Computed values

tetragonal BaMgAsH (P4/nmm, #129), neutral missing arsenic atom (v_As), 32-atom simulation cell; r²SCAN; mean outward displacement of first-shell atoms from the defect site -0.045 Å; largest displacement of a host atom 0.063 Å
monoclinic TiSn2TaS8 (P2/m, #10), two-dimensional crystal, 3-layer; r2SCAN+D3(BJ)-ATM; density of states within about 0.2 eV of the Fermi energy 0.171 states/eV per atom
tetragonal ScAg5 (P4/mmm, #123), silver-site gold (Au_Ag) (next to 10 Ag), 1 in every 20 substituted; PBEsol; ΔE_sub -0.16 eV
D022 niobium trialuminide, niobium-site scandium (Sc_Nb), Sc doping level: 11.1%; HSE06; density of states within about 0.4 eV of the Fermi energy 0.167 states/eV per atom
cubic Nb6PtGe (Pm-3, #200); HSE12s; density of states within about 0.4 eV of the Fermi energy 1.075 states/eV per atom
orthorhombic Pd5Te(100) surface (Cmmm, #65), 8.1 Å slab; LDA; density of states within about 0.2 eV of the Fermi energy 0.953 states/eV per atom
hexagonal Mn4ZnGaC2 (P-6m2, #187), neutral missing carbon atom (v_C), 32-atom simulation cell; r2SCAN+rVV10; density of states within about 0.4 eV of the Fermi energy 0.401 states/eV per atom; degree of spin polarisation around E_F -30.07 %; total spin moment per cell 41.7 μB; maximum local spin moment 3.009 μB
trirutile-type MgBi2O6, oxygen-site sulfur (S_O) (site 1 of 2), 1 in every 24 substituted; SevenNet-l3i5 (machine-learned potential); ΔE_sub 2.31 eV
hexagonal MnRhAs (P6_3mc, #186); r²SCAN; total magnetic moment per atom 1.21 μB/atom
orthorhombic ZnSnPAs (I2_12_12_1, #24), zinc-site cadmium (Cd_Zn), 1 in every 8 substituted; r²SCAN; cell length a 5.775 Å; unit-cell parameter b 5.804 Å; lattice parameter c 11.59 Å; average nearest-neighbor distance at the 4-coordinate dopant site 2.572 Å; relative change in volume per atom 1.513 %
Cs3RbAu4O4 (Imm2); MACE-MPA-0 (machine-learned potential); ΔE_f -0.93 eV atom⁻¹
inverse Heusler Fe2CoSi; optB88-vdW; total magnetic moment per atom 1.23 μB/atom [experiment: saturation moment per atom 1.3 μB (polycrystal, 1.8 K, SQUID magnetometry)]
orthorhombic Sr2Zn4InAl3 (C222, #21), zinc-site lithium (Li_Zn) (site 2 of 3), 1 in every 12 substituted; r²SCAN; cell length a 6.207 Å; unit-cell parameter b 6.228 Å; lattice parameter c 11.17 Å; average nearest-neighbor distance at the 4-coordinate dopant site 2.672 Å; relative change in volume per atom 0.869 %
tetragonal Sc5RuAu4 (P4/mmm, #123), scandium-site lutetium (Lu_Sc) (site 1 of 3), Lu doping level: 10%; HSE12; density of states within about 0.4 eV of the Fermi energy 0.431 states/eV per atom
orthorhombic LaFeAl4 (Pmma, #51), aluminum-site zinc (Zn_Al) (next to 6 Al, 2 Fe and 4 La), 1 in every 16 substituted; PBEsol; density of states within about 0.4 eV of the Fermi energy 0.639 states/eV per atom
Ba2ThCu2S5 (C2/m), (010) surface, 8.1 Å film; r²SCAN; E_vac − E_VBM 3.98 eV
hexagonal Sc3ZnAl3Ge2(10-10) surface (P-62m, #189), 11.7 Å slab; HSE06; calculated E_gap 0.00 eV
orthorhombic In2AlSb3(010) surface (Imm2, #44), 20.3 Å slab; HSE06@PBE; E_vac − E_VBM 4.83 eV
monoclinic CrFe2Pd8(100) surface (C2/m, #12), 13.2 Å slab; HISS (remark: not the ground state; doubtful: it includes the strain energy of another functional's geometry); γ_surf 1.57 J/m^2
tetragonal NbIr (P4/mmm, #123), iridium-site lithium (Li_Ir), 1 in every 16 substituted; r2SCAN+SOC; density of states within about 0.4 eV of the Fermi energy 0.743 states/eV per atom
tetragonal Y2Au4ZnGa3 (P-4m2, #115), neutral missing gallium atom (v_Ga) (5-fold site), 30-atom simulation cell; r2SCAN+rVV10+SOC; density of states within about 0.4 eV of the Fermi energy 0.462 states/eV per atom
rhombohedral PdNi3Se6 (R3, #146), neutral antisite palladium on the nickel sublattice (Pd_Ni) (site 3 of 3), 30-atom simulation cell, with respect to the elemental phases; MACE-MPA-0 (machine-learned potential); defect formation energy 0.03 eV
h-tungstic oxide (P6_3/mcm, #193), neutral missing tungsten atom (v_W), 24-atom host supercell, O-rich regime; PBEsol; defect formation energy 4.70 eV
BeZnTe2 (Pmc21), neutral Zn-on-Te antisite (site 1 of 2), 32-atom cell; DD-RSH-CAM (remark: doubtful: the result may have an error that comes from the set-up or the analysis); maximum local spin moment 0.218 μB